DFT results

crystal, space group, system, experimental value, method, remark, result
In3AlAs4, Cm, -0.5% biaxial strain in the (001) plane, -, PBEsol, -, cell length a 13.93 angstrom; unit-cell edge length b 4.207 angstrom; c lattice constant 7.341 angstrom; density 5.256 g/cm³; avg. NN distance r_NN 2.537 angstrom; shortest In–neighbor distance in the first coordination shell 2.601 angstrom
trigonal ordered W0.75Mo0.25Se1.25Te0.75, #156, +4.5% shear deformation between [11-20] and [0001], -, rev-vdW-DF2, doubtful, reciprocal of the direction-averaged inverse hole effective mass 1.301 mₑ
rhombohedral arsenic triiodide, #148, [1-100] axis strained uniaxially by -1%, -, r2SCAN+D3(BJ), doubtful, reciprocal of the direction-averaged inverse hole effective mass 1.360 mₑ
cubic As12ErNi4, #204, -, -, PBE, -, cell length a 8.484 angstrom
monoclinic CoCuNi2, #10, [010] axis strained uniaxially by -1.6%, -, PBEsol, -, net spin moment 0.67 μ_B/atom
rhombohedral thallium bismuth selenide, #166, -1% isotropic strain within the (0001) plane, -, r2SCAN+rVV10, -, volume per atom 29.3 A^3/atom
trigonal ordered Cd0.5Zn0.5Te, #156, -2.4% isotropic strain within the (0001) plane, -, PBE, -, lowest optical phonon frequency at Γ (imaginary shown as negative) 32.87 cm-1
monoclinic ordered Ta0.4Nb0.6As, #12, under 9 GPa pressure, -, r2SCAN, -, cell length a 12.46 angstrom; unit-cell edge length b 3.378 angstrom; c lattice constant 9.078 angstrom; density 9.573 g/cm³; avg. NN distance r_NN 2.540 angstrom; shortest Ta–neighbor distance in the first coordination shell 2.479 angstrom
tetragonal PbTiO3, P4mm, "+1.6% uniaxial strain along [110], other dimensions held", -, r2SCAN, -, reciprocal of the direction-averaged inverse hole effective mass 0.543 mₑ; strain-induced change in total energy 2.469 meV atom⁻¹; tension-positive uniaxial stress 4.202 GPa
monoclinic CdMnTe2, #8, -, -, PBEsol, -, largest local magnetic moment (spin contribution) 4.007 μB
rhombohedral ordered Ba0.5Sr0.5TiO3, #160, +1% isotropic strain within the (0001) plane, "unstrained Ba0.5Sr0.5TiO3 (alloy, Pm-3m): static permittivity 1164 (dielectric measurement at 1 kHz)", PBEsol, doubtful, static k value 115.4
delta-tungsten mononitride, #187, +2% biaxial (0001) strain at constant perpendicular cell length, -, LDA, -, lowest optical phonon frequency at Γ (imaginary shown as negative) 443.0 cm-1
orthorhombic AlSi2Y2, #71, [010] axis strained uniaxially by +3%, -, PBEsol, -, density of states within about 0.2 eV of the Fermi energy 0.492 states/eV per atom; strain-induced change in total energy 4.082 meV atom⁻¹; tension-positive uniaxial stress 2.500 GPa
NiVMoO7, P-1, -, -, r2SCAN, -, net spin moment 0.30 μ_B/atom
monoclinic ordered Ba0.25Ca1.75ZnS3, #6, -, -, PET-OMat-S (machine-learned potential), -, volume per atom 22.3 A^3/atom
hexagonal AlBBaF2O3, #190, [0001] axis strained uniaxially by +1.5%, -, r2SCAN, doubtful, reciprocal of the direction-averaged inverse hole effective mass 4.587 mₑ
Mg3Sb2P4, P-43m, +1.2% biaxial strain in the (001) plane, -, r2SCAN, without LO-TO splitting, highest-frequency Γ mode without LO–TO splitting 314 cm-1
monoclinic Co3Ge2Ni, #6, -, -, PBEsol, -, formation energy from the elements -0.25 eV atom⁻¹
hexagonal CaCd2, #194, -, -, PBE, -, volume per atom 25.7 A^3/atom
orthorhombic Al3AsSb2, #44, -1% isotropic strain within the (001) plane, -, PET-MAD-S 1.6 (machine-learned potential), -, volume per atom 26.9 A^3/atom
tetragonal F6NaNiV, #102, -, -, PBE+U, -, formation energy from the elements -2.90 eV atom⁻¹
hexagonal Mo2N7W5, #187, [0001] axis strained uniaxially by +1%, -, MS2, -, theoretical VBM–CBM gap 0.00 eV
tetragonal BiInPbTe4, #119, -, -, PBEsol, -, formation energy from the elements -0.13 eV atom⁻¹
rhombohedral AgAuSSe, #160, -, -, MACE-MPA-0 (machine-learned potential), -, volume per atom 25.0 A^3/atom